r²SCAN run on Zr3NbAl12 [P4mm] finished: bulk modulus K = 116 GPa
r²SCAN run on Li2CaAl2Ge2 [R-3m] finished: dNN(Al–Ge) = 2.59 Å, nearest-neighbour Li–Li distance = 2.62 Å, dNN(Ca–Ge) = 3.10 Å
r²SCAN run on Y3PdPtAgIn3 [P-6] finished: lightness (L*) = 78, a* = 0.00, CIE 1976 b* coordinate = 6, CIELAB chroma = 6
r²SCAN run on LaYTeO6 [P-31c] finished: non-SOC r2SCAN band gap = 4.06 eV
r²SCAN run on LaCo2SiC [Cmcm] finished: average Bader volume per La atom = 18.3 Å³, average Bader volume per Co atom = 12.7 Å³, average Bader volume per Si atom = 15.8 Å³, average Bader volume per C atom = 11.6 Å³
r²SCAN+U+rVV10 run on rubidium tetrachlorocuprate (Rb2CuCl4) [Cmce] finished: volume = 28 Å^3/atom; vs experimental value: volume 28.70 Å³/atom (diffraction)
r²SCAN run on YCr2Si2 [I4/mmm] finished: zz component of the Si electric-field-gradient tensor in its principal axis system = 1.90 ×10²¹ V/m², EFG asymmetry parameter η at the Si site = 0.00
r²SCAN run on YSc2O4 [Cmcm] finished: resistivity × MFP, worst axis = 138 ×10⁻¹⁶ Ω m²
r²SCAN+U+rVV10 run on WTeCl9 [P-1] finished: tungsten site moment = 0.61 μB
r²SCAN+U run on K3CaNi2F9 [P-3m1] finished: average on-site plus induced spin moment μs per Ni = 2 μB
r²SCAN+U run on Li4Cr2(HPO4)3(PO4) [P1] finished: depth of the opposite-spin VBM below the overall VBM = 3.34 eV, absolute difference between majority- and minority-spin CBM energies = 0.91 eV
r²SCAN run on C16H10N4O2 [P-1] finished: non-SOC r2SCAN band gap = 3.23 eV
r²SCAN+U+rVV10 run on Co3TeO8 [C2/c] finished: hull distance = 141 meV atom⁻¹, mass density = 5.67 g/cc, ΔHf (incl. SOC) = -0.993 eV per atom
r²SCAN+rVV10 run on C10H13N5OS [C2] finished: splitting of the top two valence bands = 0.00 eV
HSE run on KMnRuO6 [P312] finished: calculated band-gap energy = 1.8 eV
r²SCAN run on Sr2Pb2SmCu3O8 [P4/mmm] finished: ab-plane effective electron mass = 0.68 m_e, electron m* (∥ c) = 2.8 m_e
r²SCAN+rVV10 run on C2H10Cl2N2O [P21/c] finished: electron density-of-states effective mass = 2.0 m_e, effective density of states in the conduction band at room temperature = 7.1e+19 per cm³, spacing of the two lowest CBs = 0.42 eV, hole effective mass mh* = 5.7 m_e, m*_DOS,h = 6.8 m_e, NV (300 K) = 4.5e+20 per cm³
HSE run on Rb2CaF4 [I4/mmm] finished: calculated lowest direct bandgap = 8.08 eV, calculated band-gap energy (incl. SOC) = 8.05 eV
r²SCAN+rVV10 shifted to the HSE06 gap run on aluminum monoselenide (AlSe) [P-6m2] finished: calculated blueshift of the absorption onset from the bandgap = 1.10 eV, direct absorption onset at α = 10 μm⁻¹ = 3.31 eV, direct-transition absorption coefficient α(589 nm) = 0.00 per μm, η_max of an ideal 0.5 μm thick solar cell (direct transitions only) = 2.7 %
r²SCAN run on Ba4Rh3NbO12 [R-3m] finished: enthalpy of formation = -2.3 eV per atom
r²SCAN+rVV10 run on Ag2TiV2Te6 [C2/m] finished: zz component of the Ag electric-field-gradient tensor in its principal axis system = -1.43 ×10²¹ V/m², EFG asymmetry parameter η at the Ag site = 0.93, zz component of the Ti electric-field-gradient tensor in its principal axis system = -2.37 ×10²¹ V/m², EFG asymmetry parameter η at the Ti site = 0.93, magnitude of CQ(Ti) = 14.1 MHz, maximum titanium nuclear quadrupole resonance (NQR) frequency = 2.75 MHz
r²SCAN+rVV10 run on BaGe2S5 [Fd-3m] finished: Pugh's ratio B/G = 2.11, longitudinal sound velocity vL = 3.96 km/s, transverse elastic wave velocity vt = 2.13 km/s, average sound speed v_avg = 2.38 km/s, θ_Debye = 239 K, κ_min = 0.52 W m⁻¹ K⁻¹
r²SCAN+U run on BaPuF6 [R-3m] finished: Js = 0.22 T
r²SCAN run on PdPt14Sb [Cmmm] finished: absorption cross section per unit volume of a small sphere in water from 400 to 700 nm = 14 μm²/μm³, absorption cross section per unit volume of a small sphere in water from 700 to 1350 nm = 2.2 μm²/μm³